Calculated properties

PET-OMAD-S (machine-learned potential) predicts that rhombohedral Ga5N3P2 (R-3m) (remark: without LO-TO splitting) has an ω_max(Γ) of 549 1/cm.
Stillinger-Weber (force field) predicts that rhombohedral ordered Cd0.25Zn0.75Se (R3m) ((11-20) biaxial strain, ε∥ = +2.4%, ε⊥ = 0) (remark: without LO-TO splitting) has an ω_max(Γ) of 315 1/cm.
PET-OMat-S (machine-learned potential) gives CuNiGe3O8 (Cm) (remark: without LO-TO splitting) an ω_max(Γ) of 699 1/cm.
HSE06 predicts that tetragonal NbPd (P4/nmm) (remark: without LO-TO splitting) has an ω_max(Γ) of 239 1/cm.
PBEsol predicts that orthorhombic InB2As2Sb (Imm2) (remark: without LO-TO splitting) has an ω_max(Γ) of 664 1/cm.
r2SCAN+D3(BJ) predicts that orthorhombic Ga3BP3Sb (Amm2) (remark: without LO-TO splitting) has an ω_max(Γ) of 616 1/cm.
Experiment gives Nb2O5 (C2/m) a highest zone-centre phonon of 995 cm⁻¹ (N, 298 K). r2SCAN gives R-diniobium pentoxide (remark: without LO-TO splitting) an ω_max(Γ) of 826 1/cm.
HISS+SOC gives monoclinic Li3Ag2AuF6 (C2/m) (remark: without LO-TO splitting) an ω_max(Γ) of 556 1/cm.
When SiO2 (rutile (stishovite), P42/mnm) is measured, the highest zone-centre phonon is 967 cm⁻¹ (Raman scattering). r2SCAN predicts that orthorhombic SiO2 (silicon(IV) oxide) (C2221) (remark: without LO-TO splitting) has an ω_max(Γ) of 1259 1/cm.
HSE06+D3(BJ) gives In2Ga6Se7S (P3m1) (-0.5% biaxial strain in the (0001) plane) (remark: without LO-TO splitting) an ω_max(Γ) of 332 1/cm.
LDA gives cubic TaRhGe (F-43m) (remark: without LO-TO splitting) an ω_max(Γ) of 245 1/cm.
PET-OMat-S (machine-learned potential) predicts that Er4PSb3 (Cmmm) (remark: without LO-TO splitting) has an ω_max(Γ) of 226 1/cm.
r2SCAN+rVV10 gives PbCdS2 (Amm2) (remark: without LO-TO splitting) an ω_max(Γ) of 249 1/cm.
HISS predicts that rhombohedral SrTaN2 (R-3m) (remark: without LO-TO splitting) has an ω_max(Γ) of 625 1/cm.
PBEsol gives rhombohedral Zr3Mg2 (R-3m) (remark: without LO-TO splitting) an ω_max(Γ) of 297 1/cm.
HSE06 gives rhombohedral LiScSn2O6 (R3) (uniaxial [0001] strain of +1.2%) (remark: without LO-TO splitting) an ω_max(Γ) of 712 1/cm.
HSE06 gives cubic MgHfAuZn (F-43m) (remark: without LO-TO splitting) an ω_max(Γ) of 246 1/cm.
r2SCAN gives cubic Cu3AsS4 (P-43m) (+2% equibiaxial strain in (111)) (remark: without LO-TO splitting) an ω_max(Γ) of 314 1/cm.
HSE06 gives orthorhombic Nb (columbium) (Fddd) (remark: without LO-TO splitting) an ω_max(Γ) of 224 1/cm.
vdW-DF-cx predicts that Sr2SBr2 (R-3m) (remark: without LO-TO splitting) has an ω_max(Γ) of 232 1/cm.
HSE06 predicts that tetragonal HfZrV2Ge2 (I4mm) (remark: without LO-TO splitting) has an ω_max(Γ) of 297 1/cm.
HSE06 gives orthorhombic HfTaV (Imma) (remark: without LO-TO splitting) an ω_max(Γ) of 217 1/cm.
PBEsol predicts that tetragonal MgHf2Au3 (P4/mmm) (remark: without LO-TO splitting) has an ω_max(Γ) of 235 1/cm.
PET-MAD-S 1.6 (machine-learned potential) predicts that rhombohedral HgZnSSe (R3m) (remark: without LO-TO splitting) has an ω_max(Γ) of 289 1/cm.